Task: estimate the r2SCAN result for InSc3N4 in R3m (+1.2% (0001) biaxial strain).
Answer: volume per atom 15 A^3/atom

Q: What does r2SCAN give for Au5AgP in P4/mmm?
A: The volume per atom is 18 A^3/atom.

Q: What does PET-OMat-S (machine-learned potential) give for Y4Hf3 in I4/mmm (+1% (001) biaxial strain)?
A: The volume per atom is 28 A^3/atom.

Q: What does r2SCAN give for Ca2Zr2S3O3 in Fmm2?
A: The volume per atom is 18 A^3/atom.

Task: estimate the PBEsol result for hcp Mg in P63/mmc (+1% (0001) biaxial strain) (remark: doubtful: the k-mesh, or the interpolation on it, may be too coarse).
Answer: volume per atom 23 A^3/atom
As measured, unstrained Mg (P63/mmc) has a volume of 23.24 Å³/atom (diffraction).

Q: What does PBEsol give for Ir7Pt in Fmm2 (+3% uniaxial strain along [001])?
A: The volume per atom is 14 A^3/atom.

Task: estimate the r²SCAN+D3(BJ) result for Al2In4N3As3 in Amm2.
Answer: volume per atom 19 A^3/atom

Task: estimate the LAK result for CaCu in Pm-3m.
Answer: volume per atom 23 A^3/atom

Q: What does r²SCAN+D3(BJ) give for C10H8BrAs3O2 in P21/m?
A: The volume per atom is 13 A^3/atom.

Task: estimate the r2SCAN result for SrAg4 in I4/mmm (-1.6% biaxial strain in the (100) plane).
Answer: volume per atom 23 A^3/atom

Q: What does PBEsol give for La2Ni3 in Cmce ([001] axis strained uniaxially by +2%)?
A: The volume per atom is 18 A^3/atom.
Measurements on unstrained La2Ni3 (Cmce) find a volume of 19.68 Å³/atom (diffraction).

Task: estimate the GFN1-xTB (tight binding) result for SnC12Si in R3m.
Answer: volume per atom 7 A^3/atom

Task: estimate the PBEsol result for Co5Cu in P2/m (+1.5% (010) biaxial strain).
Answer: volume per atom 11 A^3/atom

Task: estimate the PET-OMat-S (machine-learned potential) result for Cu2PbTe3 in Imm2.
Answer: volume per atom 30 A^3/atom

Q: What does PET-OMAD-S (machine-learned potential) give for Ir7Pb in Fm-3m?
A: The volume per atom is 15 A^3/atom.

Q: What does GFN1-xTB (tight binding) give for In2Ga2BN5 in R3m?
A: The volume per atom is 13 A^3/atom.